[HSE06] MgGeN2 (magnesium germanium nitride) (#160), at 10 GPa: computed minimum direct band gap = 1.736 eV [expt.: MgGeN2 (Pna21): band gap 4.28 eV (film, optical transmittance)]
[PW91] SrHgPCl (#25) (remark: doubtful: the gap is so narrow that the bands may be crossed or inverted): computed minimum direct band gap = 1.157 eV
[PBEsol] Sr4ZrTi3O12 (Pmmm), +1% biaxial strain in the (010) plane, other dimensions held: computed minimum direct band gap = 2.042 eV
[B3LYP] ordered Sn0.2Ge0.8Te (#8) (remark: doubtful): computed minimum direct band gap = 1.056 eV
[HSE06@PBE] cubic K2SiF6 (Fm-3m): computed minimum direct band gap = 9.462 eV [expt.: optical gap 9.6 eV (powder, 7.3 K, exciton peak in synchrotron VUV luminescence excitation spectrum)]
[HSE06] MgS (magnesium sulfide) (#186), -2.25% biaxial strain in the (11-20) plane: computed minimum direct band gap = 4.537 eV
[PBE+D3] fluorite-type silica (#225): computed minimum direct band gap = 2.037 eV [expt.: SiO2 (P42/mnm): optical gap 8.75 eV (single crystal, 290 K, optical absorption threshold)]
[HSE06] 2H-silicon: computed minimum direct band gap = 1.780 eV [expt.: Si (Fd-3m): smallest direct gap 3.37 eV (298 K)]
[HSE06@PBE] cubic hafnium oxide: computed minimum direct band gap = 5.504 eV [expt.: HfO2 (phase not stated): smallest direct gap 5.9 eV]
[HSE06] 2H-WSe2 (P63/mmc), -3% biaxial strain in the (0001) plane (remark: doubtful: the step to a band edge, which was taken from another method's bands, may not hold here): computed minimum direct band gap = 2.230 eV [expt.: unstrained WSe2 (P63/mmc): smallest direct gap 1.62 eV (spectroscopic ellipsometry)]
[GLLB-SC] Y3NbO7 (#65), at 5 GPa: computed minimum direct band gap = 5.063 eV
[LAK] NaIO2F2 (#63): computed minimum direct band gap = 4.969 eV
[r²SCAN] Pb7S4Se3 (#166), R-3m order with 29% unlike pairs: computed minimum direct band gap = 0.727 eV
[PBE] Mg2GeO4 (magnesium orthogermanate) (#164), +1.6% uniaxial strain along [11-20], other dimensions held: computed minimum direct band gap = 3.286 eV [expt.: Mg2GeO4 (spinel, Fd-3m): optical gap 5.1 eV (film, spectroscopic ellipsometry)]
[HSEsol] ordered CdS0.75Se0.25 (#6): computed minimum direct band gap = 1.786 eV
[HSE06] ordered InP0.5As0.5 (#115): computed minimum direct band gap = 0.925 eV